crystal, space group, case, functional, remark, result, measured
TaAgCs₂Se₄, Fddd, +1% [010] uniaxial strain, PBEsol, without LO-TO splitting, highest zone-center phonon 279 cm⁻¹, -
Cu₂LaGeSi, I4mm, -, SevenNet-l3i5 (machine-learned potential), -, elastic constant C44 49.31 GPa; Poisson's ratio (Hill average) 0.314; longitudinal speed of sound in a polycrystal 4.700 km/s; transverse speed of sound in a polycrystal 2.449 km/s; elastic Debye temperature 312.9 K, -
ordered Ta₀.₅Nb₀.₅Ru₂Ir, I4/mmm, same cell size and shape as TaNbRu₄Ni₂, SevenNet-0 (machine-learned potential), without LO-TO splitting, highest zone-center phonon 220 cm⁻¹, -
Zn2SiO4, I-42m, -, vdW-DF, -, lowest optical phonon at the zone centre (negative if imaginary) 132.2 cm⁻¹, -
ordered In₀.₅Ga₀.₂₅Al₀.₂₅Sb₀.₇₅As₀.₂₅, P1, -, LDA, doubtful: it includes the strain energy of another functional's geometry, energy of mixing from In2GaAlAs4 and In2GaAlSb4 in the I-4 structure 10.50 meV/atom, -
PdZn₄La, F4̄3m, -, LDA, -, volume 16.4 Å³ per atom, -
CoAuAgIn2, P3m1, -, PBEsol, -, transverse speed of sound in a polycrystal 1.716 km/s; elastic Debye temperature 217.2 K, -
ordered Ir₃Si₀.₅Ge₀.₅, I4̄2m, +0.75% [001] uniaxial strain, r²SCAN-L, -, volume 14.4 Å³ per atom, -
AlB₄N₅, I4̄, "under biaxial strain of +4.5% in the (001) plane, other dimensions fixed", HSE06+BSE, -, refractive index at 589 nm with excitons 2.167, -
Ni₂Ta, Immm, -, r²SCAN-L, -, volume 13.1 Å³ per atom, Ni2Ta (I4/mmm): volume 13.11 Å³/atom (diffraction)
ZnSnTe2, R-3m, -, HSE06, -, calculated band gap 0.00 eV, -
ZnPdRhY, F4̄3m, -, HSE06, -, volume 17.1 Å³ per atom, -
V₂Cu₃O₈, P1̄, -, CHGNet 0.3.0 (machine-learned potential), -, lowest optical phonon at the zone centre (negative if imaginary) 70.79 cm⁻¹, -
SnCdSeTe, R3̄m, same cell size and shape as PbSnSeTe, PET-OMat-S (machine-learned potential), -, lowest optical phonon at the zone centre (negative if imaginary) -62.69 cm⁻¹, -
GaScN2, C2/m, -, PBEsol, without LO-TO splitting, highest zone-center phonon 695 cm⁻¹, -
Ag₂LaSi₂, I4/mmm, -, r²SCAN+SOC, -, volume 19.8 Å³ per atom, volume 19.63 Å³/atom (diffraction)
Li2NaInCl6, R3, -, r2SCAN, without LO-TO splitting, highest zone-center phonon 285 cm⁻¹, -
GdScO3, Pnma, +3% uniaxial strain along [100], HSE06, -, magnetic moment 1.40 μB per atom, -
Sc2MnCo2Sn, P-3m1, -, r2SCAN, -, magnetic moment 0.82 μB per atom, -
AlLuO3, P-6m2, -, HSE06, -, calculated band gap 4.01 eV, -
ordered Cd₀.₂₅Hg₀.₂₅Zn₀.₅Te₀.₂₅Se₀.₇₅, Cm, -, HSE06, -, mean distance from Te to its 4 nearest neighbours 2.684 Å; mean distance from Se to its 4 nearest neighbours 2.595 Å, -
GaAlMgO₄, Imma, -, r2SCAN, -, density 4.551 g/cm³; mean distance to the nearest neighbour 1.891 Å; lattice constant a 5.724 Å; lattice constant b 5.784 Å; lattice constant c 8.156 Å; mean distance from the Al site to its 6 nearest neighbours 1.929 Å, -
PtAlSi, F-43m, -, PET-OMAD-S (machine-learned potential), -, longitudinal speed of sound in a polycrystal 4.748 km/s; transverse speed of sound in a polycrystal 2.020 km/s; elastic Debye temperature 268.6 K, -
ordered Cs₀.₅K₀.₅InO, Cm, -, PBEsol, -, lowest optical phonon at the zone centre (negative if imaginary) 54.69 cm⁻¹, -
YRh2Sn, I4/mmm, +1.5% shear strain between [110] and [001], HISS, -, density of states within about 0.2 eV of the Fermi level 0.231 states/eV per atom; mean Fermi velocity 8.291 10⁵ m/s; energy relative to the unstrained cell 0.893 meV/atom; shear stress 1.125 GPa, -
InGa₃P₃Bi, R3m, -, r2SCAN, -, formation energy -0.26 eV per atom, -
ordered Rb₀.₆Na₀.₂Li₀.₂I, Imm2, -, PBEsol, -, mean electronic relative permittivity 3.328; long-wavelength refractive index (mean over directions) 1.824, -
AgCs₂Cl, Cmcm, -, r2SCAN, -, lowest optical phonon at the zone centre (negative if imaginary) 16.23 cm⁻¹, -
BiScSe, P4/nmm, -, r2SCAN, -, volume 25.7 Å³ per atom, -
SnAlAgS₄, I4̄, -, LDA, doubtful: it includes the strain energy of another functional's geometry, formation energy -0.64 eV per atom, -
TiLi₃NaS₄, P4̄3m, -, TPSS, -, calculated smallest direct gap 3.050 eV, -
ordered TaSi₀.₅Ge₁.₅, P3m1, -, r2SCAN, -, lowest optical phonon at the zone centre (negative if imaginary) -28.75 cm⁻¹, -